DFT results

r²SCAN+rVV10 run on antiperovskite Ba3SnO finished: mean atomic volume = 32.1 Å^3/atom; vs measured: volume 32.34 Å³/atom (diffraction)
RPA, on RPBE's structures run on NdRh2P in Cmcm, (010) surface finished: adsorption energy of CO in the random phase approximation = -1.20 eV
DFT (r2SCAN) run on ZrCu3Si2 in C2/m finished: mean atomic volume = 14.0 Å^3/atom
an optimally tuned hybrid (PBE-based) run on Cu2ZnSiTe2S2 in C2 finished: tuned fraction of short-range exact exchange = 26.4 %, spatial spread of the Wannier orbital on which the hybrid functional is tuned = 0.76 Å²
r²SCAN+rVV10, against HSE06's band edges run on Zn4Te3Se in P-43m, Cl(i) finished: depth of the donor charge transition level from the CBM = 1.27 eV, acceptor ionization energy = 0.82 eV, deepest defect transition level, from the nearer of the VBM and CBM = 0.82 eV
r²SCAN, for its lowest face run on orthorhombic Gd2TiO5 finished: surface energy = 0.87 J m-2, surface ionization energy = 6.41 eV
r²SCAN+rVV10 run on Rb2K2OCl2 in I4/mmm finished: magnetic moment = 0.00 μB per atom
r²SCAN, against HSE06's band edges run on Sr2HfO4 in P42/ncm, Sb(Hf) finished: depth of the donor charge transition level from the CBM = 1.29 eV, deepest defect transition level, from the nearer of the VBM and CBM = 1.29 eV